First-principles data

Mg5CdAs4 (P3m1) / r²SCAN+rVV10 / mean atomic volume: 21.2 Å3/atom
Cd2CoWO6 (P21/c) / r²SCAN+U / mean atomic volume: 11.5 Å3/atom
Sr2Lu6O11 (C2/m) / r²SCAN / mean atomic volume: 13.9 Å3/atom
FeReSiO7 (R3) / r²SCAN+U / mean atomic volume: 16.7 Å3/atom
LiBa4Bi3O12 (Im-3m) / r²SCAN / mean atomic volume: 15.4 Å3/atom
U3Si2 (triuranium disilicide) (P4/mbm), treated as non-magnetic / r²SCAN / mean atomic volume: 19.6 Å3/atom
(H3O)UO2(PO4) (P21/c) / r²SCAN+rVV10 / mean atomic volume: 12.7 Å3/atom
ThGeTe (I4/mmm) / r²SCAN / mean atomic volume: 27.5 Å3/atom
MgBeI4 (I-42m) / r²SCAN+rVV10 / mean atomic volume: 35.6 Å3/atom
cubic Laves phase CeNi2 / PBE / mean atomic volume: 15.5 Å3/atom [experiment: volume 15.87 Å³/atom (diffraction)]
Rb4HfSiS6 (Cm), treated as non-magnetic / r²SCAN+rVV10 / mean atomic volume: 31.0 Å3/atom
CaU2N4 (R-3m) / r²SCAN / mean atomic volume: 16.3 Å3/atom